DFT results

* NbO2SeSr (space group P4/mmm, No. 123), under 15 GPa pressure: revTPSS (remark: doubtful) D(E) averaged from about 0.2 eV below to about 0.2 eV above EF 0.257 states/eV per atom
* NbTe4W (space group P-6m2, No. 187): rev-vdW-DF2 D(E) averaged from about 0.2 eV below to about 0.2 eV above EF 0.583 states/eV per atom, Hill shear modulus 26.82 GPa, Hill-averaged Young's modulus 65.75 GPa, elastic stiffness c11 108.4 GPa, elastic stiffness c12 33.72 GPa, elastic stiffness c13 16.39 GPa
* ZrN (space group Fm-3m), on the lattice of NbN: GGA-PBE D(E) averaged from about 0.2 eV below to about 0.2 eV above EF 0.298 states/eV per atom, average band velocity magnitude at EF 11.04 10⁵ m/s
* Cd4LaSr (space group F-43m, No. 216): AM05 D(E) averaged from about 0.2 eV below to about 0.2 eV above EF 0.544 states/eV per atom
* FeS3Y (space group Pm-3m, No. 221): GGA-PBEsol D(E) averaged from about 0.2 eV below to about 0.2 eV above EF 0.848 states/eV per atom, near-EF spin polarization -69.51 %
* Cu4Ge2Hf3 (space group P-62m, No. 189), +1.2% [11-20] uniaxial strain: GGA-PBE D(E) averaged from about 0.2 eV below to about 0.2 eV above EF 0.355 states/eV per atom
* AlTa (space group P-6m2, No. 187): GGA-PBE D(E) averaged from about 0.2 eV below to about 0.2 eV above EF 0.481 states/eV per atom
* CPV8 (space group P4/mmm, No. 123), under 6 GPa pressure: LDA D(E) averaged from about 0.2 eV below to about 0.2 eV above EF 1.226 states/eV per atom
* Ag5InSnSb (space group Pmm2), +3% biaxial strain in the (001) plane, other dimensions held: GGA-PBE D(E) averaged from about 0.2 eV below to about 0.2 eV above EF 0.311 states/eV per atom
* C3Ge3Si2 (space group P3m1, No. 156): r²SCAN+rVV10 D(E) averaged from about 0.2 eV below to about 0.2 eV above EF 0.179 states/eV per atom
* ordered Ge0.75Sn0.25 (space group P21/m, No. 11), +1.6% (001) biaxial strain: LAK D(E) averaged from about 0.2 eV below to about 0.2 eV above EF 0.053 states/eV per atom
* Pb2FeTaO6 (space group Pmm2), -1% biaxial strain in the (010) plane: GGA-PBE (remark: not the ground state) D(E) averaged from about 0.2 eV below to about 0.2 eV above EF 0.260 states/eV per atom, near-EF spin polarization -55.13 %, largest local magnetic moment (spin contribution) 3.547 Bohr magnetons, E_strained − E_unstrained 1.688 meV/atom, direction-averaged in-plane stress σip (positive for tension) -1.589 GPa; vs experimental value: unstrained Pb2FeTaO6 (alloy, R3m): ordered moment 3.08 μB (for Fe, 10 K, neutron powder diffraction)
* Al4La (space group I4/mmm, No. 139), with the lattice vectors of SrAl4: RPBE D(E) averaged from about 0.2 eV below to about 0.2 eV above EF 0.527 states/eV per atom
* Mn3Mo3Pt2 (space group P-6m2, No. 187): r²SCAN D(E) averaged from about 0.2 eV below to about 0.2 eV above EF 0.898 states/eV per atom
* Cr (space group Im-3m): LDA D(E) averaged from about 0.2 eV below to about 0.2 eV above EF 0.689 states/eV per atom, average band velocity magnitude at EF 5.584 10⁵ m/s, isotropically averaged Drude plasma energy 7.704 eV, (ρλ)_avg over directions 5.378 10⁻¹⁶ Ω m²
* CHfN2Zr2 (space group P3m1, No. 156): r²SCAN D(E) averaged from about 0.2 eV below to about 0.2 eV above EF 0.278 states/eV per atom